{"formula": "2H delafossite AlCuO2", "xc": "DFT-LDA", "computed band gap [eV]": 2.01}
{"formula": "ZnSe", "sg": "P63mc", "case": "using the ZnS cell parameters", "xc": "MACE-MPA-0+D3(BJ) (machine-learned potential)", "remark": "without LO-TO splitting", "highest zone-center phonon [cm⁻¹]": 283, "measured": "unstrained ZnSe (zinc blende, F-43m): highest zone-centre phonon = 205 cm⁻¹ (powder, 300 K, Raman scattering)"}
{"formula": "ScSbO4", "sg": "I41/amd", "xc": "MACE-MPA-0 (machine-learned potential)", "lowest optical phonon at the zone centre (negative if imaginary) [cm⁻¹]": 88.16}
{"formula": "NbWTi2O8", "sg": "Cm", "xc": "PET-MAD-S 1.6 (machine-learned potential)", "remark": "without LO-TO splitting", "highest zone-center phonon [cm⁻¹]": 823}
{"formula": "CoO", "sg": "R3m", "case": "(0001) plane strained biaxially by -1%", "xc": "PBE+U", "magnetic moment [μB per atom]": 0.00}
{"formula": "ordered Ga0.5Al0.5Bi", "sg": "Pmc21", "xc": "r2SCAN meta-GGA", "remark": "doubtful", "density of states within about 0.2 eV of the Fermi level [states/eV per atom]": 0.022}
{"formula": "NaTl-type LiCd", "sg": "Fd-3m", "xc": "MACE-MPA-0 (machine-learned potential)", "lowest optical phonon at the zone centre (negative if imaginary) [cm⁻¹]": 106.9}
{"formula": "ordered BiTe0.5Se0.5", "sg": "P3m1", "case": "ε_[1-100] = -4.5%, uniaxial", "xc": "PBE+D3(BJ)", "volume [Å³ per atom]": 30.8}